First-principles data

Task: estimate the r²SCAN result for a 2D sheet of GaIn3S4 (-0.5% biaxial strain in its plane) (remark: doubtful).
Answer: reciprocal of the direction-averaged inverse hole effective mass 3.887 m0

Q: What does PBE give for MoTaC2 (P4/mmm) (remark: without LO-TO splitting)?
A: The highest optical phonon frequency at Γ is 588 cm-1.

Q: What does r²SCAN give for Mo3W4Ta (Cmmm) (-1% uniaxial strain along [010])?
A: The mean atomic volume is 16.0 Å³ per atom.

Task: estimate the AM05 result for Ba2FeNbO6 (P4/mmm) (-1% biaxial strain in the (110) plane) (remark: not the ground state).
Answer: electronic DOS in a window of about ±0.2 eV centered on the Fermi energy 0.260 states/eV per atom, spin polarisation of the electronic states near the Fermi level -38.14 %, largest atomic spin magnetic moment 3.257 μ_B, strain energy Es 2.188 meV per atom and average in-plane stress (tensile positive) -2.654 GPa

Task: estimate the PBE result for Sn2ZrHfPb4O12 (Amm2).
Answer: electron effective mass m* 0.46 m0

Task: estimate the LDA result for Zn2MgO3 (P3m1).
Answer: reciprocal of the direction-averaged inverse hole effective mass 0.784 m0

Q: What does PBE give for Ta2KLiO6 (R3)?
A: The electron effective mass m* is 0.66 m0.

Q: What does PBEsol give for PbSiGe2 (P-4m2) (remark: doubtful)?
A: The electronic DOS in a window of about ±0.2 eV centered on the Fermi energy is 0.088 states/eV per atom.

Q: What does PBEsol give for a 2D sheet of VS2 (remark: doubtful: the smearing may have much effect on the result)?
A: The largest atomic spin magnetic moment is 0.819 μ_B.

Q: What does r²SCAN give for NiLiO6Br (P312)?
A: The calculated VBM–CBM gap is 1.20 eV.

Q: What does PET-OMat-S (machine-learned potential) give for Mg3PH3 (Pm-3m) (remark: without LO-TO splitting)?
A: The highest optical phonon frequency at Γ is 632 cm-1.

Q: What does HSE06@PBE give for GaK3Se3 (P2_1/c) (-3% biaxial strain in the (010) plane)?
A: The calculated VBM–CBM gap is 2.95 eV.

Q: What does HSE06+D3(BJ)-ATM give for Ba3In2O5Cl2 (I4/mmm)?
A: The calculated VBM–CBM gap is 3.08 eV.

Q: What does PBE+D3(BJ) give for GeSnSe4 (P-3m1)?
A: The ΔEf is -0.24 eV/atom.

Q: What does RPBE give for Al2GaPAs2 (P3m1)?
A: The calculated Eg (direct) is 1.294 eV.

Q: What does LDA give for 2H-GaCuO2 (-0.5% biaxial strain in the (11-20) plane)?
A: The strain energy Es is 0.849 meV per atom and the average in-plane stress (tensile positive) is -2.242 GPa.

Task: estimate the PBEsol result for SnSiC2 (P3m1) (on the lattice of PbSiC2).
Answer: mean nearest-neighbour (NN) spacing 2.017 Å and ⟨d⟩ from the Sn site to its 4 NNs 2.165 Å

Task: estimate the GW (G0W0 from PBE) result for TaScO4 (I-4m2) (+3% uniaxial strain along [100]).
Answer: calculated VBM–CBM gap 4.06 eV

Task: estimate the TPSS result for ZnY2P2Br2 (R3m) (on the lattice of Y2CdP2Br2).
Answer: calculated Eg (direct) 0.380 eV

Q: What does r²SCAN give for In6PNAs2Sb2 (Cm)?
A: The lattice constant a is 18.49 Å, the lattice parameter b is 4.243 Å, the unit-cell parameter c is 8.609 Å, the theoretical density is 5.694 g/cm³, the mean nearest-neighbour (NN) spacing is 2.502 Å and the conventional unit cell angle β is 103.2 degrees.

Q: What does PBE give for InAuB2C2 (P-3m1) (at 3 GPa)?
A: The electronic DOS in a window of about ±0.2 eV centered on the Fermi energy is 0.198 states/eV per atom.

Q: What does rigid-ion Morse (force field) give for Ba2SrTi3O9 (Cmmm)?
A: The bulk modulus B is 164 GPa.

Task: estimate the PBEsol result for stannite SnCdCu2Se4 (I-42m) (-2.4% biaxial strain in the (001) plane).
Answer: relative change in the (001) interplanar spacing 3.224 %

Task: estimate the LDA result for Cu2SSe (P4mm).
Answer: ΔEf -0.13 eV/atom

Task: estimate the r²SCAN result for FeNi (R-3m).
Answer: electronic DOS in a window of about ±0.2 eV centered on the Fermi energy 0.915 states/eV per atom, mean Fermi speed 3.687 10⁵ m/s, spin polarisation of the electronic states near the Fermi level -69.71 % and largest atomic spin magnetic moment 2.886 μ_B
Measurements on FeNi (alloy, Fm-3m) find an ordered moment of 2.6 μB (for Fe, neutron diffuse scattering).

Q: What does PBEsol give for VMnPSb (P3m1) (at 2 GPa)?
A: The net magnetic moment μ is 0.44 μB/atom.

Task: estimate the r²SCAN result for MoWO6 (P2_1) (+2.25% uniaxial strain along [100]).
Answer: uniaxial stress (+ tensile, − compressive) 1.870 GPa

Q: What does PBEsol give for Li3Cd (Fm-3m) (on the lattice of Li3Pt) (remark: doubtful)?
A: The mean nearest-neighbour (NN) spacing is 2.619 Å and the ⟨d⟩ from the Cd site to its 8 NNs is 2.619 Å.

Q: What does PBE give for InSbPAs (Pmm2)?
A: The electronic DOS in a window of about ±0.2 eV centered on the Fermi energy is 0.289 states/eV per atom.

Task: estimate the PBE result for CdPdHf4 (C2/m) (-1% uniaxial strain along [010]).
Answer: electronic DOS in a window of about ±0.2 eV centered on the Fermi energy 0.496 states/eV per atom, strain energy Es 0.676 meV per atom and uniaxial stress (+ tensile, − compressive) -1.223 GPa

Task: estimate the PBEsol result for B4 MgO (+1.6% uniaxial strain along [11-20]).
Answer: mean atomic volume 11.8 Å³ per atom
In experiments on unstrained MgO (Fm-3m), the volume is 9.34 Å³/atom (diffraction).

Q: What does r2SCANh+SOC give for AlScN2 (P3m1) (on the lattice of GaAlN2)?
A: The calculated VBM–CBM gap is 4.18 eV.